DFT results

DFT (PBE) predicts that the (1 1 1) B32 LiZn surface (7.1 Å thick film) has a mean nearest-neighbour distance of 2.576 Å, a vertical distance between the film's topmost and bottommost nuclei of 6.384 Å and a shortest interatomic distance d_min of 2.551 Å.
DFT (PBE) gives the (0 0 1) monoclinic GaAlS3 surface (C2/m, #12) (13.8 Å thick film) an ionisation energy of 6.49 eV.
PET-MAD-S 1.6 (machine-learned potential) gives the (0 1 0) monoclinic GeSi2N4 surface (P21/m, #11) (6.0 Å thick film) a specific surface energy of 2.64 J/m2.
HSE06@PBE predicts that the (0 1 0) monoclinic ZrO2 surface (10.5 Å thick film) has a calculated lowest direct band-gap energy E_dir of 3.515 eV. In experiments on bulk ZrO2 (monoclinic, P21/c), the smallest direct gap is 5.3 eV (electron energy loss spectroscopy).
MACE-MPA-0 (machine-learned potential) gives a neutral vacancy on the Sb sublattice (V_Sb) (site 4 of 6) in monoclinic GaAl5Sb6 (Cm, #8) (36-atom supercell, elemental reference states) an E_form of 3.04 eV.
DFT (LDA) gives 2H-WSe2 (P63/mmc) a calculated maximum bandgap in the neighbourhood of the Fermi energy of 0.880 eV and a calculated energy gap between occupied and unoccupied states of 0.880 eV. As measured, WSe2 (P63/mmc) has a band gap of 1.2 eV (layer-type).
DFT (PBE) gives the (0 1 0) monoclinic GaAl3PAs3 surface (Cm, #8) (6.0 Å thick film) a calculated lowest direct band-gap energy E_dir of 0.412 eV.
vdW-DF-cx predicts that a neutral vacancy on the S sublattice (V_S) in trigonal HfTiSSe3 (P3m1, #156) (24-atom supercell) has a density of states within about 0.4 eV of the Fermi energy of 0.396 states/eV per atom.